## copper monotelluride (CuTe) in F-43m
r2SCAN results
cell volume per atom: 24.9 Å^3/atom
experimental value: CuTe (Pmmn): volume 22.45 Å³/atom (diffraction)

## Ra2PdZrO6 in Fm-3m
r2SCAN results
cell volume per atom: 14.2 Å^3/atom

## LaP<sub>3</sub>Zn<sub>3</sub> in P6<sub>3</sub>/mmc
r2SCAN+rVV10 results
cell volume per atom: 20.2 Å^3/atom

## GaInSe<sub>4</sub>Zn in I-4
r2SCAN results
cell volume per atom: 26.1 Å^3/atom

## InOBr in Pmmn
optB86b-vdW results
cell volume per atom: 21.6 Å^3/atom

## BrTe<sub>2</sub>Tl<sub>5</sub> in I4/mcm
PBEsol results
cell volume per atom: 31.7 Å^3/atom

## Al<sub>5</sub>AsO<sub>9</sub> in P-3
r2SCAN+rVV10 results
cell volume per atom: 9.8 Å^3/atom

## Br<sub>6</sub>NbRb in F-43m
r2SCAN+rVV10 results
cell volume per atom: 35.3 Å^3/atom

## RbCaIrH6 in F-43m
r2SCAN results
cell volume per atom: 12.8 Å^3/atom

## Cs3BAs2 in C2/c
r2SCAN+rVV10 results
cell volume per atom: 38.3 Å^3/atom

## CsFeAl2 in P4/nmm
PBEsol results
cell volume per atom: 28.1 Å^3/atom

## WO2F2 in Cc
r2SCAN+rVV10 results
cell volume per atom: 14.3 Å^3/atom